compound; symmetry; system; experimental value; method; remark; result
PbBiO₂I; No. 12; -; -; r2SCAN+rVV10; -; formation energy -1.2 eV per atom
K₆Po₂Te; No. 189; -; -; r2SCAN+rVV10; -; formation energy -1.1 eV per atom
CsTcH₈; No. 12; -; -; r2SCAN; -; average volume per atom 15 Å^3/atom
CoCr₂Br₆; No. 58; -; -; r2SCAN+U+rVV10; -; average volume per atom 26 Å^3/atom
NaRe₂ON₃; No. 6; -; -; r2SCAN; -; formation energy -0.6 eV per atom
MnHfTaO₆; No. 102; -; -; PBE; -; "ρ 7.91 g cm⁻³; energy relative to competing phases 47 meV/atom; cohesive energy (E_coh) 6.80 eV per atom"
tetragonal bilayer Ruddlesden–Popper La₃Ni₂O₇; -; -; La3Ni2O7 (Cmcm): volume = 12.56 Å³/atom (diffraction); r2SCAN+U; -; average volume per atom 13 Å^3/atom
Ba₇O₄I₆; No. 12; -; -; r2SCAN+rVV10; -; formation energy -2.4 eV per atom
NaBiAl2O6; R3; -; -; a learned potential, on a structure that the potential relaxed and DFT didn't; -; "volume of the MLFF-optimized structure without DFT optimization 10.27 Å^3/atom; E_f (MLIP energy and geometry, not DFT-relaxed) -2.257 eV per atom; MLIP energy above competing phases (MLIP-relaxed structure, no DFT relaxation) 116 meV/atom"
UNi2Si2; I4/mmm; -; -; PBE; -; "maximum on-site magnetic moment 1.71 Bohr magnetons; magnetization 0.00 T; magnitude of the spin polarisation of the Fermi-level density of states 0.0 %; energy of the lowest non-ferromagnetic order relative to the ferromagnetic state -57 meV per magnetic atom"
MnFe3CoB5; P21/m; -; -; r2SCAN; -; net magnetic moment μ 0.0 μB per atom
UMgPt2; Fm-3m; no spin; -; r2SCAN; -; "ρ 14.43 g cm⁻³; cohesive energy (E_coh) 5.29 eV per atom; N(E_F) 1.896 per eV per atom"
YZr₂B₅H; No. 166; -; -; r2SCAN; -; bulk modulus K 189 GPa
SrBe2As2; P-3m1; -; -; r2SCAN; -; "ρ 4.43 g cm⁻³; energy relative to competing phases -79 meV/atom"
CuBeAs; No. 129; -; -; r2SCAN; -; "ρ 5.82 g cm⁻³; cohesive energy (E_coh) 3.56 eV per atom"
pyrochlore Sm₂Tc₂O₇; -; -; -; r2SCAN; 4f moments left out; "maximum on-site magnetic moment 1.71 Bohr magnetons; magnetization 0.00 T; energy of the lowest non-ferromagnetic order relative to the ferromagnetic state -58 meV per magnetic atom"
Na₂PtAs₂; No. 63; -; -; r2SCAN+rVV10; -; average volume per atom 22 Å^3/atom
Li₃PS₄; No. 31; -; -; HSE06; -; calculated electronic band gap 3.9 eV
RbLiLu2O4; R3m; -; -; r2SCANh; -; formation energy -3.0 eV per atom
AsOCl₃; No. 62; -; -; r2SCAN+D4; -; crystal lattice energy 58.3 kJ/mol
BaPt₄Au; No. 65; -; -; r2SCAN; -; formation energy -0.5 eV per atom
LaPdIn; No. 189; element: H; -; r2SCAN; -; "mean binding energy of hydrogen in the interstices 0.40 eV per atom; volumetric swelling on hydrogen uptake 3.8 %; energy of the H-filled structure relative to competing phases -4 meV/atom; abs(ΔV) per H atom added 4.1 Å³; avg. E_bind of H inserted into the host 0.40 eV"
B1 DyAs; -; -; -; PBE; -; "ρ 8.01 g cm⁻³; energy relative to competing phases -370 meV/atom; N(E_F) 0.11 per eV per atom"
CaB₂O₄; No. 5; -; CaB2O4 (Pccn): volume = 10.35 Å³/atom (diffraction); r2SCAN; -; average volume per atom 9 Å^3/atom